Ge2N2O (space group Cmc21) by B3LYP+D3(BJ) -> calculated bandgap 4.32 eV
W3VS8 (space group Pmm2), neutral W interstitial, 24-atom cell by r2SCAN (remark: doubtful: the cells may differ in a second way, such as a distortion that only some of them made, so their differences needn't come from the stated change) -> average DOS within approximately ±0.4 eV of the Fermi level 0.154 states/eV per atom
In2Sb2SeTe5 (space group Cm, monoclinic), Bi-on-Te substitution (Bi_{Te}) (site 4 of 5), 10% Bi-doped by PBE+D3(BJ) -> average DOS within approximately ±0.4 eV of the Fermi level 0.362 states/eV per atom
In2TeSe, sheet by PBEsol (remark: doubtful) -> E_vac − E_VBM 5.30 eV
D022 tantalum trialuminide by PBE -> average DOS within approximately ±0.2 eV of the Fermi level 0.165 states/eV per atom, average band velocity magnitude at E_F 3.444 10⁵ m/s
MnSe (space group P63/mmc), (10-10) surface, 13.1 Å film by PBEsol (remark: not the ground state) -> magnetization M 2.03 μB per atom
silicon-I (001), H-terminated 4.1 Å slab by PBEsol -> E_vac − E_VBM 5.58 eV
θ-alumina (110) (space group C2/m, monoclinic), 8.6 Å thick layer by PBE -> E_vac − E_VBM 6.42 eV
L10 CuAu (110) (space group P4/mmm, tetragonal), 10.3 Å thick layer by PBE -> calculated bandgap 0.00 eV
WVSi4 (space group C2/m, monoclinic) by r2SCAN -> heat of formation -0.35 eV/atom
hexagonal graphite (carbon), atomically thin sheet, 3-layer-thick film by optB88-vdW (remark: doubtful) -> vacuum work function 4.42 eV; vs experiment: C (P63/mmc): work function = 4.8 eV (film, 7 layers, Kelvin probe force microscopy in ultra-high vacuum)
ScYO3 (space group C2/m), (100) surface, 17.5 Å film by LDA (remark: doubtful: it includes the strain energy of another functional's geometry) -> γ_surf 1.08 J/m^2
Li2S (lithium sulfide) (space group Immm, orthorhombic), at a (110) biaxial strain of +3.6% by PBE -> calculated largest E_g near the Fermi energy 3.287 eV, calculated gap between the highest occupied and lowest unoccupied levels 3.287 eV
CuGaSSe (space group Cc), (010) surface, 3.8 Å film by HSE06 -> calculated lowest direct bandgap 3.147 eV; vs experiment: bulk CuGaSSe (I-42d): band gap = 2.08 eV (experimental value quoted from Samanta)
VTi5C6 (010) (space group C2/m, monoclinic), 9.0 Å thick layer by PBEsol -> γ_surf 3.86 J/m^2
1T-tin diselenide (space group P-3m1, trigonal), atomically thin sheet, 4-layer-thick film by PBE+D3(BJ) -> E_vac − E_VBM 5.84 eV